The Zn_Pt^× defect in SrMgPt2Zn in I-4m2 (25-atom cell, from the pure elements) was studied in r²SCAN, where its formation energy equals 1.5 eV.

The Cl_S defect (site 5 of 8) in ordered Cd0.125Hg0.25Zn0.625S in P3m1 (1 in 24) was studied in r2SCAN+D3(BJ)-ATM, where its substitution energy equals 1.0 eV.

Within rVV10, a free-standing 2D crystal of InGeTe3 in R-3 (1 layer) is found to have an ionization potential of 5.4 eV.

Experiment gives RhSn (P213) a volume of 16.90 Å³/atom (diffraction). Within PET-OMAD-S (machine-learned potential), RhSn in P63/mmc is found to have a volume of 19 Å³/atom.

Within optB88-vdW, the Hf6InN (11-20) surface in R-3 (12.6 Å film) (remark: doubtful: it includes the strain energy of another functional's geometry) is found to have a surface energy of 2.1 J/m2.

Within PBEsol+DMFT, the MgTi4O8 (001) surface in F-43m (4.2 Å film) is found to have a largest lasting moment of a d shell in the paramagnet of 0.236 μB, a largest instantaneous moment of a d shell of 1.267 μB and a mass enhancement of the quasiparticles of 1.499.

ordered GaTe0.375Se0.625 in P3m1 was studied in MACE-MPA-0+D3(BJ) (machine-learned potential), where its formation energy equals -0.5 eV/atom.

Zn2Cd3HgS4Se2 in P1 was studied in PET-OMat-S (machine-learned potential), where its transverse speed of sound in a polycrystal equals 1.966 km/s and its elastic Debye temperature equals 223.5 K.

the Ca3Sc2HfAs6 (010) surface in C2/m (17.7 Å film) was studied in PBEsol, where its density of states within about 0.2 eV of the Fermi level equals 0.228 states/eV per atom.

Within HSE06, the Al_Sn defect in TiRuIrSn in I-4m2 (1 in 8) is found to have a density of states within about 0.4 eV of the Fermi level of 0.217 states/eV per atom.

Within HISS, the HgSbTeI (010) surface in Cm (4.2 Å film) is found to have a calculated smallest direct gap of 2.655 eV.

A neutral Rh vacancy in MgRh4In3 in I4/mmm (32-atom cell, from the pure elements) was studied in PBEsol, where its formation energy equals 1.0 eV.